compound; space group; system; observed; functional; remark; result
Ba2ZrPbO6; P4/mmm; -; -; r²SCAN; -; electron effective mass 0.22 mₑ
InScO3; P3m1, #156; -; -; SevenNet-l3i5 (machine-learned potential); -; cell volume per atom 12.2 Å^3/atom
tellurium dioxide; Pmc21, #26; -; TeO2 (P41212): band gap = 3.58 eV (powder, 295 K, diffuse reflectance); HSE06@PBE; -; theoretical E_gap 4.40 eV
Cr5P4I4; P3m1, #156; +2% biaxial strain parallel to (0001); -; GGA-PBEsol; -; "electronic DOS in a window of about ±0.4 eV centered on the Fermi energy 0.331 states/eV per atom; spin polarization near the Fermi level 41.17 %; maximum spin magnetic moment on a single atom 2.546 μ_B; E_strained − E_unstrained 6.602 meV atom⁻¹; avg. in-plane stress (+ = tension) 2.426 GPa"
MgZnSe2; Pmc21; -; -; GGA-PBE; -; "directionally averaged hole effective mass (harmonic mean) 0.391 mₑ; Hill shear modulus 19.76 GPa; Hill-averaged Young's modulus 52.43 GPa; Poisson's ratio (Hill) 0.327; polycrystalline P-wave velocity 4.344 km s⁻¹"
ScInGa2O6; P-3m1, #164; -; -; SevenNet-l3i5 (machine-learned potential); -; bulk elastic modulus 171 GPa
Sn2CGe; Pm, #6; external pressure of 3 GPa; -; optB88-vdW; doubtful; electronic DOS in a window of about ±0.2 eV centered on the Fermi energy 0.365 states/eV per atom
ReMoO6; -; two-dimensional crystal; -; GGA-PBE; doubtful; workfunction 6.04 eV
Sr2BiTaO6; P4/mmm, #123; -; -; GGA-PBEsol; -; electronic DOS in a window of about ±0.2 eV centered on the Fermi energy 0.092 states/eV per atom
ordered HgS0.25Se0.25Te0.5; P-42m, #111; -; -; PBEsol+D3; -; cell volume per atom 29.7 Å^3/atom
B1 calcium sulfide; -; -; melting point = 2450 °C; GGA-PBEsol; -; melting point 2484 K
zinc silicon nitride; P3m1, #156; +2.4% biaxial strain parallel to (0001); -; PET-OMat-S (machine-learned potential); -; cell volume per atom 11.2 Å^3/atom
InBNP; P3m1, #156; -; -; MACE-MPA-0 (machine-learned potential); -; "elastic stiffness c44 27.47 GPa; Poisson's ratio (Hill) 0.283; polycrystalline P-wave velocity 5.064 km s⁻¹; polycrystalline transverse sound velocity 2.784 km s⁻¹; elastic Debye temperature θD 381.4 K"
FeCo6; Cmcm, #63; -; -; MEAM (force field); -; cell volume per atom 11.7 Å^3/atom
Pb2CuTeO6; I4/m, #87; -1% biaxial strain parallel to (001); -; r²SCAN; -; net spin moment 0.10 μ_B/atom
CuAl2-type chromium diantimonide; -; without spin polarization; -; WC; -; electronic DOS in a window of about ±0.4 eV centered on the Fermi energy 1.164 states/eV per atom